DFT results

According to HSEsol, cubic Laves phase GdFe2 has a mean atomic volume of 16.9 A^3/atom.
At the HSE06 hybrid DFT level, indium(I) iodide (InI) [Cmcm, No. 63] shows a mean atomic volume of 38.6 A^3/atom. Experiment gives it a volume of 37.20 Å³/atom (diffraction).
At the LAK level, Mn3Sn [P63/mmc, No. 194] shows a ΔHf of 0.00 eV per atom.
According to HSE06+D3, Fe2B2O5 [P-1] (remark: D3 may have made this false) has a Fe spin moment of 3.42 μ_B.
According to revPBE+D3, zinc manganite (ZnMn2O4) [I41/amd, No. 141] (remark: without LO-TO splitting) has a maximum zone-center phonon frequency (no LO-TO splitting) of 648 cm-1. In the lab, it shows a highest zone-centre phonon of 679 cm⁻¹ (tetragonal spinel, ceramic, 300 K, micro-Raman scattering).
At the r2SCAN meta-GGA level, brownmillerite Sr2Co2O5 [Ima2, No. 46] (remark: in its own antiferromagnetic order) shows a magnetization M of 0.00 Bohr magnetons per atom.
At the HISS level, ScSI [Pmmn] (on the r2SCAN+rVV10 structure) shows a calculated electronic band gap of 3.07 eV.
According to DFT (PBEsol), green phase Gd211 (remark: in its own antiferromagnetic order) has a magnetization M of 0.00 Bohr magnetons per atom.